| crystal | space group | system | method | remark | average volume per atom [Å3/atom] | experiment |
|---|---|---|---|---|---|---|
| cubic PbCsF3 | - | - | vdW-DF-cx | - | 23 | volume 22.12 Å³/atom (diffraction) |
| FeSiAs | F-43m, cubic | - | MACE-MPA-0 (machine-learned potential) | - | 14 | - |
| AuCu3Sn4 | C2/m | -2.25% biaxial strain in the (001) plane | PET-MAD-S 1.6 (machine-learned potential) | - | 19 | - |
| GaB3N2P2 | P3m1, trigonal | - | rev-vdW-DF2 | - | 14 | - |
| Mn3InO6 | R3 | - | PET-OMat-S (machine-learned potential) | not the ground state | 11 | - |
| ordered AlP0.5As0.5 | R3m, rhombohedral | +3% uniaxial strain along [0001] | GFN1-xTB (tight binding) | - | 22 | - |
| ordered In0.5Ga0.5Te | R3m, rhombohedral | - | PBE+D3(BJ) | - | 32 | - |
| Al2SeS | P-6m2 | +2.25% biaxial strain in the (0001) plane | PBE+D3(BJ) | - | 24 | - |